DFT results

Calculations on SrPt2P (P6222) with r²SCAN yield a ΔHf of -1.05 eV per atom. With r²SCAN, we obtain for defect pyrochlore sodium metatantalate an electronic dielectric constant of 3.95, a minimum optical vibrational frequency of 22 cm-1, an ω_max(Γ) with LO–TO splitting of 907 cm-1 and a ν(Na) for oscillation in unison with its own images of 121 cm-1. With r²SCAN, we obtain for Ca5Ga2As6 (Pbam) a volume per atom of 23.9 A^3/atom. Experiment gives it a volume of 23.90 Å³/atom (diffraction). With r2SCAN+rVV10, we obtain for LaOBr3 (Cmc21) a magnetic moment per atom of 0.00 μB/atom. With r2SCAN+rVV10, we obtain for BaGa4O7 (C2/c) a magnetic moment per atom of 0.00 μB/atom. Calculations on Zr2Ru3Sb2 (P-4m2) (temperature: 300) with Boltzmann equation in PET-OMAD, on a structure that the potential relaxed and DFT didn't yield a MLIP-BTE fraction of phonon thermal conductivity arising from intermode tunneling at 300 K of 2 %, a 4ph share of the total scattering rate of heat-carrying phonons at 300 K (phonon BTE with an ML potential) of 5 % and a phonon MFP at 50% of cumulative κL at 300 K from the Boltzmann transport equation with an MLIP of 19.1 nm. Calculations on Zr2Sn (P63/mmc) with a learned potential, which relaxed it where DFT didn't yield a volume V from ML-potential-only geometry optimization of 21.57 A^3/atom, an E_form (relaxed and evaluated with an ML potential) of -0.563 eV per atom and a ML-predicted energy above hull at the ML-relaxed geometry of 35 meV per atom. With r2SCAN+rVV10, we obtain for tritin tetraoxide (C2/m) a magnetic moment per atom of 0.00 μB/atom. Calculations on HfZrTc (Cmcm) with r²SCAN yield a ρ of 10.58 g/cm^3, a cohesive energy per atom of 6.46 eV per atom and a D(EF) of 0.629 per eV per atom. Calculations on Rh2SbTe2 (P63/mmc) with r2SCAN+rVV10 yield a volume per atom of 22.1 A^3/atom. With HSE, we obtain for NaSbTe2 (Fdd2) a computed lowest direct bandgap of 1.26 eV, a ρ of 5.08 g/cm^3 and an energy above the convex hull of competing phases of -25 meV per atom. Measurements on NaSbTe2 (alloy, Fm-3m) find a band gap of 0.47 eV. Measurements on NaSbTe2 (cubic, Fm-3m) find a density of 5.24 g/cm³ (X-ray density, metastable, quenched). With HSE, we obtain for Ca4SbBr5 (C2/m) a computed bandgap of 2.01 eV. Calculations on Cs3Mg2Cl7 (I4/mmm) with HSE yield a computed bandgap of 6.06 eV. With GGA-PBEsol, we obtain for Li2GeWO6 (R3) (remark: without LO-TO splitting) a highest phonon wavenumber at q = 0 (without LO–TO splitting) of 886 cm-1. Calculations on yttrium trichloride (R-3c) with r2SCAN+rVV10 yield a magnetic moment per atom of 0.00 μB/atom. Calculations on CsAuS (Cmcm) with r²SCAN yield a ρ of 5.90 g/cm^3, an energy above the convex hull of competing phases of -30 meV per atom and a cohesive energy per atom of 3.27 eV per atom. Calculations on defect chalcopyrite HgAl2Te4 with HSE06 with spin-orbit coupling yield a computed bandgap of 1.66 eV. With r2SCAN+rVV10, from the optical spectrum, we obtain for AgSnSb3Te3 (R3m) an ωp,intra of 1.64 eV. With r²SCAN, we obtain for dilithium metasilicate (Cmc21) a hydrostatic piezoelectric strain constant of 2.4 pC/N, a minimum principal converse piezoelectric coefficient d with the field along the polar axis of -4.3 pC/N, a max. piezoelectric shear coefficient d_shear of 11.5 pC/N and a maximum thickness-shear electromechanical coupling coefficient k² of 10.5 %. With r2SCAN+rVV10 with independent particles and HSE06's gap, at long wavelengths, we obtain for dipotassium disulfide (P-62m) an independent-particle birefringence Δn in the long-wavelength limit of 0.258 and an independent-particle refractive index in the long-wavelength limit of 1.79. With r²SCAN, we obtain for NaAcS2 (R-3m) (spin polarization neglected) a computed bandgap of 3.02 eV. With r²SCAN, we obtain for AgScO2 (P63/mmc) a CBM effective mass of 0.63 m_0. Calculations on LiMgF3 (R-3) with PBEsol, of the electrons alone, at long wavelengths yield a refractive index of 1.420 and an optical birefringence of 0.003. With r²SCAN, we obtain for Li2PdAg2 (P4/mmm) a volume per atom of 14.8 A^3/atom. Calculations on caesium hexafluoroantimonate (R-3) with r2SCAN+rVV10 (remark: without LO-TO splitting) yield a highest phonon wavenumber at q = 0 (without LO–TO splitting) of 638 cm-1. Calculations on Rb2SiTe3 (C2/m) with r2SCAN+rVV10 yield a computed lowest direct bandgap of 1.22 eV. Calculations on CsSrPS4 (Pnma) with r2SCAN+rVV10 yield a computed bandgap of 3.02 eV. Calculations on Cs2AgAuBr6 (I4/mmm) with r2SCAN+rVV10 yield a magnetic moment per atom of 0.00 μB/atom. With r²SCAN, we obtain for Ca2BN2(N3) (C2/m) an electronic contribution to the dielectric constant from r2SCAN of 3.23. With r2SCAN+D4, we obtain for HgTi(BO3)2 (R-3) a volume per atom of 10.3 A^3/atom. Calculations on SrBeSi (P-6m2) with r²SCAN yield a ρ(300 K) of 53.2 μΩ cm. Calculations on Y2WRuB4 (Pmn21) with GGA-PBE yield a ρ of 8.17 g/cm^3, an energy above the convex hull of competing phases of 44 meV per atom, a cohesive energy per atom of 6.57 eV per atom and a D(EF) of 0.25 per eV per atom.